hexagonal Ta$_6$BSi$_2$ [No. 189]; PET-OMAD-S (machine-learned potential); average volume per atom 15.1 A^3/atom
orthorhombic IrPd [No. 47], 3 + 3 superlattice; GGA-PBEsol; average volume per atom 14.3 A^3/atom
CsKAl2F8 [P-4m2], 1 + 1 superlattice; r²SCAN; average volume per atom 17.5 A^3/atom
CsRbCa2Y2Te6 [C2/m], 2 + 2 superlattice; MACE-MPA-0 (machine-learned potential); average volume per atom 40.7 A^3/atom
monoclinic CaCdCl$_4$ [No. 12]; PBE+D3; average volume per atom 26.4 A^3/atom
Cd2ZnSe3 [P3m1]; PET-OMAD-S (machine-learned potential); average volume per atom 26.2 A^3/atom
monoclinic HfSeTe [No. 12]; LDA; average volume per atom 25.4 A^3/atom
hexagonal Cd$_2$TeSe [No. 186]; PET-OMat-S (machine-learned potential); average volume per atom 33.1 A^3/atom
tetragonal Sc$_2$AlGaN$_4$ [No. 123], 3 + 3 superlattice; SevenNet-0 (machine-learned potential); average volume per atom 10.4 A^3/atom
tetragonal Al$_4$SbAsBi$_2$ [No. 115], 2 + 2 superlattice; MACE-MPA-0 (machine-learned potential); average volume per atom 29.7 A^3/atom
orthorhombic FeNiB$_2$ [No. 26]; GGA-PBEsol; average volume per atom 7.7 A^3/atom
tetragonal BaSrHfZrO$_6$ [No. 123], 2 + 2 superlattice; SevenNet-l3i5 (machine-learned potential); average volume per atom 14.8 A^3/atom
tetragonal LaScAl$_2$O$_6$ [No. 123], 1 + 1 superlattice; SevenNet-l3i5 (machine-learned potential); average volume per atom 10.4 A^3/atom
hexagonal TiSiC$_2$ [No. 186]; MACE-MPA-0+D3(BJ) (machine-learned potential); average volume per atom 11.5 A^3/atom
SbAlNAs [P3m1]; MACE-MPA-0 (machine-learned potential); average volume per atom 20.4 A^3/atom
orthorhombic Cd$_2$ZnSe$_2$Te [No. 44]; SevenNet-0 (machine-learned potential); average volume per atom 29.8 A^3/atom
hexagonal TaAgS$_2$ [No. 186]; GGA-PBE; average volume per atom 18.3 A^3/atom
tetragonal FePt$_2$Ni [No. 123]; GGA-PBE; average volume per atom 13.8 A^3/atom
hexagonal KGeSb [No. 186]; TPSS; average volume per atom 31.8 A^3/atom
orthorhombic Fe$_2$CoPt$_3$Ni$_2$ [No. 25]; SevenNet-0 (machine-learned potential); average volume per atom 12.9 A^3/atom
argutite (germania); rigid-ion Morse (force field); average volume per atom 9.4 A^3/atom [measured: volume = 9.26 Å³/atom (diffraction)]
monoclinic SnCl$_4$ (tin(IV) chloride) [No. 13]; PET-OMAD-S+D3(BJ) (machine-learned potential); average volume per atom 25.1 A^3/atom
monoclinic Pb$_4$C$_2$SiGe [No. 6], 2 + 2 superlattice; PET-MAD-S 1.6 (machine-learned potential); average volume per atom 24.9 A^3/atom
monoclinic Zr$_2$CoP [No. 11]; MACE-MPA-0 (machine-learned potential); average volume per atom 16.6 A^3/atom
WMoSe2Te2 [P3m1]; MACE-MPA-0+D3(BJ) (machine-learned potential); average volume per atom 22.3 A^3/atom
monoclinic K$_4$Cl$_2$IBr [No. 13], 2 + 2 superlattice; MACE-MPA-0 (machine-learned potential); average volume per atom 37.0 A^3/atom
orthorhombic Na$_2$TaNbO$_6$ [No. 25], 2 + 2 superlattice; SevenNet-0+D3(BJ) (machine-learned potential); average volume per atom 12.6 A^3/atom
tetragonal Ru$_4$Zn$_2$SnGe [No. 123], 2 + 2 superlattice; optB88-vdW; average volume per atom 14.9 A^3/atom
orthorhombic Ru$_2$SiP [No. 26]; GGA-PBEsol; average volume per atom 13.1 A^3/atom
orthorhombic Cs$_2$AgBi [No. 63]; GGA-PBE; average volume per atom 46.1 A^3/atom
monoclinic Y$_2$Al$_2$SiGe [No. 12], 2 + 2 superlattice; PET-OMAD-S (machine-learned potential); average volume per atom 19.5 A^3/atom
MoNi3 [Pmmn]; PET-OMat-S (machine-learned potential); average volume per atom 11.8 A^3/atom [measured: volume = 11.90 Å³/atom (diffraction)]